Computed values

According to DFT-r2SCAN, AgZnAl₄ in #194 has a bulk modulus B0 of 94 GPa.
According to DFT-HSE06, Tl5SrTiVS8 in P2 has a theoretical Eg (direct) of 2.42 eV and a theoretical band gap with SOC of 2.28 eV.
According to GW (G0W0@r2SCAN), ordered inverse spinel magnesium orthostannate in #91 has a theoretical VBM–CBM gap of 5.79 eV.
At the Eliashberg theory (on r2SCAN's linear response, with PBEsol's spin-orbit correction) level, Hf3Si2 in P4/mbm (spin-orbit: if heavy) shows a superconducting critical temperature Tc from the isotropic Eliashberg equations of 0.3 K, an anisotropic Eliashberg Tc (r2SCAN, with any spin-orbit correction) of 0.4 K, an electron-phonon mass enhancement parameter λ of 0.39, a logarithmic moment ω_log of the Eliashberg spectral function at the r2SCAN level, after any spin-orbit correction of 17.6 meV, a r2SCAN electronic specific heat coefficient γ, including any spin-orbit correction of 11.11 mJ/(mol K²) and a clean-limit λL (r2SCAN, SOC-corrected where applicable) of 68 nm.
At the r2SCAN+rVV10 level, the CdTe₂(011) surface in #58 (remark: perhaps lowered by a distortion) shows a surface formation energy of 0.38 J m-2.
At the DFT-HSE06 level, KLa₂Ga₃GeAs₄O₂ in #11 (temperature: 300) shows a largest principal value of the lattice thermal conductivity tensor at 300 K (HSE06, phonon BTE) of 6.87 W/m-K, a Tr(κL)/3 of the isotope-pure crystal at 300 K from the phonon Boltzmann equation with HSE06 of 5.08 W/m-K, a fraction of the scattering of heat-carrying phonons arising from four-phonon (4ph) processes in an HSE06 Boltzmann transport calculation at 300 K of 7.8 %, a phonon mean-free-path at a normalised accumulated thermal conductivity of 0.5 at 300 K (Peierls–Boltzmann equation, HSE06) of 28.9 nm, a 300 K lattice thermal conductivity (LTC) along a from the Peierls–Boltzmann equation using HSE06 of 6.11 W/m-K and a κph,b (300 K, HSE06 BTE) of 6.87 W/m-K.
According to DFT-r2SCAN, Fe7Ga5Al19 in R-3 has a magnetization M of 0.00 μB/atom.
According to DFT-r2SCAN, KSrPb₂Hf₂TiTaS₁₂ in #6 has a heat of formation of -1.47 eV/atom.
According to DFT-r2SCAN, ZnGeN2 in P-4m2 has a magnetization M of 0.00 μB/atom.
At the DFT-r2SCAN level, Co₃IrGe₃Sb₆Te₃ in #148 shows a heat of formation of -0.20 eV/atom.
According to DFT-HSE06, α-calcium difluoride has a theoretical VBM–CBM gap of 9.45 eV. In experiments on CaF2 (Fm-3m), the band gap is 11.6 eV (band edge from absorption shoulder above the 11.2 eV exciton peak, VUV optical spectroscopy).
At the phonons at Γ and the response to a field (r2SCAN+rVV10) level, InGeSe in #166 shows a static relative permittivity supplied to AMSET of 11.5 and an effective polar-optical-phonon (POP) energy of 24 meV.
According to DFT-r2SCAN, V₂CrMnSi in #160 has an average volume per atom of 12.6 Å3/atom.
According to DFT-HSE06, TiGeO₄ in #65 (temperature: 300) has a phonon thermal conductivity along c at 300 K from Boltzmann transport calculations with the HSE06 hybrid functional of 27.27 W/m-K.
According to r2SCAN+U, Tl3Cu5O4 in P21/c has a density ρ of 7.60 g cm⁻³ and an E_hull (compound itself excluded from the hull) of 33 meV atom⁻¹.
At the Boltzmann equation in PET-MAD, on a structure that the potential relaxed and DFT didn't level, LiZr₂Rh₂CuSn₂ in #160 (temperature: 300) shows an average lattice thermal conductivity at 300 K from the Boltzmann transport equation with a machine-learned potential of 2.09 W/m-K, a κL along the highest-κL direction (BTE, MLIP, 300 K) of 2.12 W/m-K, a lattice thermal conductivity along the least conductive direction at 300 K (BTE, machine-learned potential) of 2.03 W/m-K, a max-to-min anisotropy ratio of the phonon thermal conductivity at 300 K from BTE calculations with a machine-learned force field of 1.04, an isotopically pure mean κL at 300 K (MLIP, BTE) of 2.10 W/m-K and a phonon ⟨Γ/ω⟩ at 300 K (MLIP, BTE) of 3.46 %.
At the DFT-HSE06 level, Sr₂PtAs₂ in #36 shows a theoretical Eg (direct) of 1.52 eV.
At the DFT-HSE06 level, SrGd2ThAs4 in P2/c shows a theoretical Eg (direct) of 0.11 eV.
According to r2SCAN+D4, Li₆BiTe₂ in #164 has a bulk modulus B0 of 26 GPa.
According to DFT-r2SCAN, the FeCr₂Te₄(30-1) surface in #12 has a surface formation energy of 0.37 J m-2.
According to DFT-r2SCAN, manganese bismuthide in #194 has a bulk modulus B0 of 58 GPa.
At the DFT-r2SCAN level, Pt₅Si₃ in #12 shows a theoretical VBM–CBM gap of 0.00 eV.
According to DFT-r2SCAN, the (11-20) surface of GaSiPN4 in R-3 has a surface formation energy of 2.25 J m-2.
At the r2SCAN+rVV10 with independent particles and HSE06's gap, at long wavelengths level, Rb2Cu2SeS in P-6m2 shows a zero-frequency birefringence at the independent-particle level of 0.437 and a n(0) (IPA) of 2.34.
At the DFT-r2SCAN level, BaGa₂Al₂ in #139 shows a density ρ of 4.89 g cm⁻³, an E_hull (compound itself excluded from the hull) of -22 meV atom⁻¹, an atomisation energy per atom of 3.42 eV/atom and a density of states at the Fermi level of 0.25 per eV per atom.
At the DFT-HSE06 level, Ge₂As₂Se in #36 shows a theoretical Eg (direct) of 1.22 eV.
According to DFT-r2SCAN, Ti₂VMoC₄ in #194 has a bulk modulus B0 of 304 GPa.
At the DFT-r2SCAN level, Ta2CoNi4 in C2/m shows a heat of formation of -0.26 eV/atom.
According to G0W0@r2SCAN, with spin-orbit coupling where it matters, averaged at 300 K, over all directions, Ge₃SiO₈ in #65 has an average hole effective mass (G0W0) of 1.36 m₀.
At the r2SCAN+rVV10 level, niobium(IV) oxide in #60 shows an average volume per atom of 11.7 Å3/atom. Measurements on NbO2 (I41/a) find a volume of 11.72 Å³/atom (diffraction).
According to DFT-r2SCAN, Ca4PtO6 in R-3c has a theoretical Eg (direct) of 2.89 eV.
At the DFT-r2SCAN level, Co2Al9 in P21/c shows an electron-phonon resistivity at 300 K of 27.9 μΩ cm.